Simulation summary

1. LaBiAl₂O₆ (No. 164): PBE0@PBE calculated smallest valence-to-conduction band gap at the same k-point 4.466 eV
2. B3 aluminum arsenide, -3% axial strain in the [111] direction: GGA-PBEsol calculated smallest valence-to-conduction band gap at the same k-point 1.736 eV; vs measured: unstrained AlAs (F-43m): smallest direct gap 3.0 eV (300 K)
3. alpha-vanadium(V) oxide (No. 59): PBE+D3(BJ) calculated smallest valence-to-conduction band gap at the same k-point 2.115 eV; vs measured: smallest direct gap 2.3 eV (powder, diffuse reflectance)
4. HfSnO4 (P-4m2): HSE06@PBE calculated smallest valence-to-conduction band gap at the same k-point 3.666 eV
5. ZnSiH6 (Imma): GGA-PBEsol calculated smallest valence-to-conduction band gap at the same k-point 2.367 eV
6. GeSiN₂O (No. 8), +3% biaxial strain parallel to (001), zero out-of-plane strain: GGA-PBE calculated smallest valence-to-conduction band gap at the same k-point 3.421 eV
7. θ-aluminum oxide (No. 12): DFT-LDA calculated smallest valence-to-conduction band gap at the same k-point 5.054 eV; vs measured: Al2O3 (sapphire, R-3c): band gap 9.0 eV (300 K)
8. W₂MoSi₆ (No. 21): HSE calculated smallest valence-to-conduction band gap at the same k-point 0.997 eV
9. HfZrO4 (I-4m2): GW (G₀W₀@PBE) calculated smallest valence-to-conduction band gap at the same k-point 6.056 eV
10. SrCaGaNbO₆ (No. 82): HSE06@PBE calculated smallest valence-to-conduction band gap at the same k-point 5.574 eV
11. Ge₃Si (No. 187), -2% axial strain in the [0001] direction: PBE0 calculated smallest valence-to-conduction band gap at the same k-point 1.225 eV
12. ice VIII (water) (No. 141), biaxial ε∥ = -0.5%, (001) plane: GW (G₀W₀@PBE) calculated smallest valence-to-conduction band gap at the same k-point 8.900 eV; vs measured: unstrained H2O (ice, P63/mmc): optical gap 7.4 eV (ultraviolet absorption edge)
13. zincblende zinc telluride, biaxial ε∥ = +1%, (001) plane: r²SCAN calculated smallest valence-to-conduction band gap at the same k-point 1.691 eV; vs measured: unstrained ZnTe (cubic, F-43m): band gap 2.26 eV (300 K)
14. Zn8S5Se3 (P3m1), -1% uniaxial strain along [1-100]: GLLB-SC calculated smallest valence-to-conduction band gap at the same k-point 2.537 eV
15. GaAl3N4 (P-4m2), -3.6% biaxial strain in the (110) plane: DFT-LDA calculated smallest valence-to-conduction band gap at the same k-point 3.110 eV; vs measured: GaAl3N4 (alloy, P63mc): band gap 5.2 eV (film, doped, 295 K, photoluminescence)
16. HfTi₃O₈ (No. 10), +2.4% biaxial strain parallel to (001), zero out-of-plane strain: GGA-PBE calculated smallest valence-to-conduction band gap at the same k-point 1.893 eV
17. Mo₂SeTe₃ (No. 156), +1.5% axial strain in the [11-20] direction: GW (G₀W₀@LDA) (remark: doubtful) calculated smallest valence-to-conduction band gap at the same k-point 1.098 eV
18. Ge₄SSe₃ (No. 6), +0.5% axial strain in the [001] direction: HSE06@PBE calculated smallest valence-to-conduction band gap at the same k-point 1.434 eV
19. scandium tantalate (ScTaO₄) (No. 65), biaxial ε∥ = -1%, (100) plane: GW (G₀W₀@PBE) calculated smallest valence-to-conduction band gap at the same k-point 4.122 eV
20. Zn2TiGeO6 (R3): GGA-PBEsol calculated smallest valence-to-conduction band gap at the same k-point 2.701 eV
21. HfZr₂TiO₈ (No. 3), [010]–[001] shear strain: +2.25%: B3LYP calculated smallest valence-to-conduction band gap at the same k-point 4.788 eV
22. lead scandium antimonate (Pb₂ScSbO₆) (No. 38): LDA+U calculated smallest valence-to-conduction band gap at the same k-point 1.159 eV
23. wurtzite copper iodide: GGA-PBEsol calculated smallest valence-to-conduction band gap at the same k-point 1.193 eV; vs measured: CuI (F-43m): band gap 2.95 eV (298 K)
24. CsYHgSe3 (Cmcm), -1% biaxial strain in the (001) plane: GGA-PBEsol calculated smallest valence-to-conduction band gap at the same k-point 1.363 eV; vs measured: unstrained CsYHgSe3 (orthorhombic, Cmcm): band gap 2.54 eV (single crystal, (001) face, measured on (001) crystal face)
25. alpha-quartz silica (No. 154), biaxial ε∥ = +1%, (0001) plane: HSE06@PBE calculated smallest valence-to-conduction band gap at the same k-point 7.926 eV; vs measured: unstrained SiO2 (P42/mnm): optical gap 8.75 eV (single crystal, 290 K, optical absorption threshold)
26. WSTe (No. 160): DFT-LDA calculated smallest valence-to-conduction band gap at the same k-point 1.646 eV
27. silicon tetrabromide (SiBr₄) (No. 14): r²SCAN calculated smallest valence-to-conduction band gap at the same k-point 4.592 eV
28. PbGeSi₁₄ (No. 111), biaxial ε∥ = +2%, (100) plane: GGA-PBE (remark: doubtful: the gap is so narrow that the bands may be crossed or inverted) calculated smallest valence-to-conduction band gap at the same k-point 0.075 eV
29. zincblende gallium nitride: DFT-LDA calculated smallest valence-to-conduction band gap at the same k-point 1.779 eV; vs measured: band gap 3.3 eV (zincblende, 0 K)
30. scandium arsenate (ScAsO₄) (No. 119), lattice fixed to that of ScSbO₄: PBEsol0 calculated smallest valence-to-conduction band gap at the same k-point 6.883 eV
31. rhombohedral aluminum carbide (No. 166), biaxial ε∥ = +3%, (0001) plane: GW (G₀W₀@PBEsol) calculated smallest valence-to-conduction band gap at the same k-point 2.726 eV
32. W₂Se₃Te, 2D form: PBE0@PBE calculated smallest valence-to-conduction band gap at the same k-point 2.509 eV